Computed values

r²SCAN+rVV10 run on Fe3Zn3As4 (space group C2/m) finished: magnetic moment per atom = 0.00 μB per atom
r²SCAN+rVV10 run on Hg2Cd3Se5 (space group C2) finished: volume = 26.4 Å^3/atom
r²SCAN+DMFT at 600 K with a fixed double counting, paramagnetic run on CuNiS4 (space group P21/c), double counting: fixed, bands: r2scan, kelvin: 600 finished: DMFT bandgap E_g in the PM phase = 0.0 eV, largest PM-state long-lived site magnetic moment along one axis calculated with DMFT = 0.45 μB, maximum DMFT instantaneous local moment √⟨m_z²⟩ = 1.13 μB
r²SCAN run on HfCrSn2 (space group P4/nmm) finished: density = 9.37 g cm⁻³, E_hull (compound itself excluded from the hull) = 31 meV/atom, atomization energy per atom = 4.26 eV per atom, total density of states (TDOS) at E_F = 0.34 per eV per atom
HSE06 run on CsMg(BF4)3 (space group R3c) finished: calculated min. direct gap = 10.27 eV
r²SCAN run on ZrNH (space group Pnma) finished: magnetic moment per atom = 0.00 μB per atom
r²SCAN run on Ag3Sn2Ge3P6 (space group I-43m), (211)-oriented surface (remark: may be polar) finished: surface energy σ = 0.81 J/m2
G0W0 with spin-orbit coupling run on BiAlO3 (space group P-1) finished: calculated band gap E_g = 4.11 eV
r²SCAN run on MoMn2C (space group Pnma), (010)-oriented surface finished: surface energy σ = 2.27 J/m2
r²SCAN+U run on Fe2O(PO4) (space group C2/c) finished: max. AM spin splitting = 0.55 eV, average AM spin splitting = 0.194 eV, energy of the lowest non-altermagnetic order relative to the lowest altermagnetic order = 25.5 meV per magnetic atom
constrained RPA (on r²SCAN's bands without spin) run on Sr7Ta4V2O21 (space group R32) finished: J_H (cRPA, frontier d bands) = 0.41 eV, energy cost of moving an electron between two ions divided by the hopping broadening of its orbitals = 1.32, correlation strength U/W of the frontier d bands from constrained RPA = 2.57, U_cRPA (frontier d bands) = 3.4 eV
r²SCAN run on tetragonal Fe2B (space group I4/mcm), (111) surface finished: workfunction = 4.31 eV [experiment: Fe2B (I4/mcm): work function 3.3 eV]
vdW-DF-cx run on Nd2NI3 (space group P-1) finished: formation enthalpy = -1.54 eV per atom
r²SCAN run on Rh4Zn3Ge (space group Im-3m) (remark: the crystal is unstable) finished: energy to release solid Zn = 0.98 eV per Zn atom
r²SCAN run on CoPd5CuGaS2 (space group I-4m2) finished: shear modulus = 39 GPa, Young's modulus = 106 GPa
r²SCAN run on MgCdZnO3 (space group P21) finished: volume = 13.1 Å^3/atom
r²SCAN+rVV10 run on TiP3N6 (space group P-62c) finished: volume = 11.9 Å^3/atom
r²SCAN+rVV10 run on half-Heusler LuPtSb finished: bulk modulus B = 120 GPa
r²SCAN run on SrMn2As2 (space group I4/mmm), (103)-oriented surface finished: surface energy σ = 0.64 J/m2
r²SCAN run on ScIr3B (space group Pm-3m), (111) surface finished: workfunction = 5.13 eV
r²SCAN run on TiIrO4 (space group P21/c) finished: formation enthalpy = -2.12 eV per atom
r²SCAN+DMFT at 600 K with U = 5.1 eV and a fixed double counting run on MnPd4Ag (space group P4/mmm), u: 5.1, double counting: fixed, bands: r2scan, kelvin: 600 finished: spectral weight on magnetic ions normalised to the total at the poorer edge of the DMFT energy gap, assigned 0 if there is no gap or a broad band sets it = 0.00 %
r²SCAN run on SrCoSb2S5 (space group Cmcm) finished: formation enthalpy = -0.76 eV per atom
HSE06 run on NaSrSnRuO6 (space group P21) finished: magnetic moment per atom = 0.00 μB per atom
r²SCAN run on CaIn2O2 (space group P-3m1) finished: volume = 17.1 Å^3/atom
r²SCAN+rVV10 run on Ni2Bi (space group Pnma) finished: calculated band gap E_g = 0.00 eV
r²SCAN run on Li2ReCl6 (space group P-31m) finished: maximum magnetic moment on an individual atom = 1.80 μB, μ_0M_s = 0.00 T, energy gain of the FM state over the most stable alternative spin configuration = -20.4 meV per magnetic atom
HSE06 run on SrCa2RuH8 (space group P-3m1) finished: calculated min. direct gap = 4.27 eV
HSE06 run on cubic CdIn2S4 finished: calculated min. direct gap = 2.35 eV, calculated SOC-corrected band gap = 2.22 eV [experiment: smallest direct gap 2.47 eV (300 K, photovoltaic effect), band gap 2.3 eV (thiospinel, powder, UV-vis/NIR diffuse reflectance)]
r²SCAN run on CoSi9 (space group P-3m1) finished: density = 2.95 g cm⁻³, atomization energy per atom = 4.74 eV per atom, total density of states (TDOS) at E_F = 0.167 per eV per atom
r²SCAN run on CaFe2O4-type NaRu2O4, ISPIN = 1 finished: volume = 10.4 Å^3/atom
r²SCAN run on Nd2CuRuO6 (space group P21/c) finished: density = 7.45 g cm⁻³, E_hull (compound itself excluded from the hull) = 19 meV/atom